{"formula": "HfPtSe4", "sg": "P2/m", "xc": "DFT-LDA", "remark": "doubtful: the gap is so narrow that the bands may be crossed or inverted", "calculated E_gap [eV]": 0.09}
{"formula": "rhombohedral BaTiO3", "sg": "R3m", "case": "-0.8% biaxial strain in the (0001) plane", "xc": "HSE", "calculated E_gap [eV]": 3.99, "lab value": "unstrained BaTiO3 (tetragonal, P4mm): band gap = 3.2 eV (approximate)"}
{"formula": "α-GeSe", "sg": "Pnma", "case": "+0.75% uniaxial strain along [001]", "xc": "HSE", "calculated E_gap [eV]": 1.42, "lab value": "unstrained GeSe (orthorhombic, Pnma): band gap = 1.14 eV (single crystal)"}
{"formula": "Mo2C", "sg": "Pbcn", "case": "-1% biaxial strain in the (001) plane", "xc": "DFT-LDA", "calculated E_gap [eV]": 0.00, "lab value": "unstrained Mo2C (alpha-Mo2C, orthorhombic, Pbcn): band gap = 0 eV (a metal, no gap)"}
{"formula": "rutile GeO₂", "sg": "P4₂/mnm", "xc": "GW (G0W0 from PBE)", "calculated E_gap [eV]": 4.05, "lab value": "band gap = 4.68 eV (rutile, 10 K, optical absorption)"}
{"formula": "In3GaAl2N6", "sg": "Cm", "case": "-3% uniaxial strain along [100]", "xc": "r²SCAN", "calculated E_gap [eV]": 1.06}
{"formula": "GeSi3O8", "sg": "P321", "xc": "GGA-PBEsol", "calculated E_gap [eV]": 4.50}
{"formula": "Sc₃GaO₆", "sg": "R3", "xc": "vdW-DF-cx", "calculated E_gap [eV]": 4.42}
{"formula": "PHF₂", "sg": "P2₁2₁2₁", "case": "-0.75% biaxial strain in the (001) plane", "xc": "HSE06@PBE", "calculated E_gap [eV]": 4.16}
{"formula": "AuSbAsI", "sg": "R3m", "xc": "TPSS", "calculated E_gap [eV]": 0.00}
{"formula": "LuPb2VO6", "sg": "P4/mmm", "xc": "r²SCAN", "calculated E_gap [eV]": 0.00}
{"formula": "LaLuAl₂O₆", "sg": "R32", "case": "+2.4% biaxial strain in the (0001) plane, other dimensions held", "xc": "HSE06@PBE", "calculated E_gap [eV]": 6.64}
{"formula": "NbAs", "sg": "I4₁md", "case": "+2.4% uniaxial strain along [001]", "xc": "TPSS", "calculated E_gap [eV]": 0.00, "lab value": "unstrained NbAs (I41md): band gap = 0 eV (a metal, no gap)"}
{"formula": "Al₂Sn", "sg": "I4/mmm", "case": "on the lattice of Al2Pb", "xc": "rev-vdW-DF2", "remark": "doubtful: it relaxed to a cell whose proportions differ from the given one's by over 8%", "calculated E_gap [eV]": 0.00}
{"formula": "InAlN2", "sg": "Pmn21", "xc": "HSE03", "calculated E_gap [eV]": 1.85, "lab value": "Al0.5In0.5N (alloy, wurtzite, P63mc): optical gap = 2.56 eV (film, sputtered on sapphire, degenerate n-type 10^20-10^21 cm-3, Burstein-Moss shifted)"}
{"formula": "Zn₂SbTaAs₄", "sg": "Pmm2", "xc": "HSE", "calculated E_gap [eV]": 0.00}